ordered Ba₁.₅Sr₀.₅AuO₂I [Cm] by GGA-PBEsol -> formation energy -1.97 eV per atom
KTaAs2 [I-42d] by GW (G0W0 from HSE06) -> theoretical minimum direct band gap 1.267 eV
Li₃Au₃HF₅ [Cm] by GGA-PBEsol (remark: doubtful: the cell and its end members may not have kept one structure) -> formation energy referenced to the R3̄m phases of LiAuH₂ and LiAuF₂ -51.95 meV atom⁻¹
GeSi3 [Fmm2] by PET-OMAD-S (machine-learned potential) -> Debye temperature (elastic) 397.4 K
Zr₂NbIr [Ama2] by PET-OMAD-S (machine-learned potential) -> isotropic shear modulus μ (Hill approximation) 46.82 GPa, Hill-averaged Young's modulus 127.6 GPa, Poisson's ratio (Hill) 0.363, polycrystalline longitudinal sound velocity 4.527 km/s, shear sound speed (polycrystalline) 2.100 km/s, Debye temperature (elastic) 267.3 K
CaAuZn2Si [I4mm], -2.4% uniaxial strain along [100] by r²SCAN -> c-axis lattice parameter 11.09 Å, mass density 7.137 g/cm^3, mean NN distance 2.596 Å, min. Ca–1NN distance 3.132 Å, first-shell Ca bond distance (max.) 3.587 Å, average lateral strain 0.589 %
ordered W₀.₅Mo₀.₅Rh [P4/mmm] by r²SCAN -> resistivity ρ at 300 K 7.5 uOhm cm
CoCu₂In₂ [P3m1], fixed CoAu₂In₂ cell by r²SCAN (remark: doubtful) -> lowest optical-branch frequency at the BZ center (negative for an imaginary mode) 66.24 cm^-1
SrCa₂SSe₂ [Immm], (001) plane strained biaxially by -3.6% by PET-MAD-S 1.6 (machine-learned potential) -> strain-induced change in total energy 23.99 meV atom⁻¹, direction-averaged in-plane stress σip (positive for tension) -4.217 GPa
RbMgCuSe₂ [P2/c], fixed KMgCuSe₂ cell by r²SCAN (remark: without LO-TO splitting) -> highest Γ-point phonon frequency 337 cm^-1
Pb₂Si [Imma] by HSE -> theoretical E_gap 0.00 eV
Ti₃TaAl₂C₂ [P3m1], fixed Ti₃TaIn₂C₂ cell by r²SCAN -> density of electronic states g(E) within roughly 0.2 eV on either side of the Fermi level 0.371 states/eV per atom
Mg₂TiSe₄ [Fd3̄m], at p = 1.5 GPa by PET-OMAD-S (machine-learned potential) -> lowest optical-branch frequency at the BZ center (negative for an imaginary mode) 58.24 cm^-1
HfTaWMo [Cmm2] by GGA-PBEsol -> resistivity ρ at 300 K 15.6 uOhm cm
yttrium tantalate [I4₁/amd] by GGA-PBEsol -> ω_max(Γ) of the simulation cell 919.5 cm^-1, hole effective mass mh* harmonically averaged over directions 5.427 m0, isotropic shear modulus μ (Hill approximation) 42.77 GPa, Hill-averaged Young's modulus 116.3 GPa, second-order elastic constant C11 242.5 GPa, second-order elastic constant C12 73.58 GPa [measured: YTaO4 (P2/c): Young's modulus = 182 GPa (film, nanoindentation)]
TaAl2 [P4/nmm] by GGA-PBEsol -> density of electronic states g(E) within roughly 0.2 eV on either side of the Fermi level 0.853 states/eV per atom, direction-averaged Drude plasma frequency 4.725 eV, Drude ħω_p (ab-plane component) 5.000 eV, intraband plasma frequency ωp (E ∥ c) 4.120 eV, ρ × λ (directional average) 9.815 10⁻¹⁶ Ω m², product of resistivity and electron mean free path in the ab plane 8.650 10⁻¹⁶ Ω m²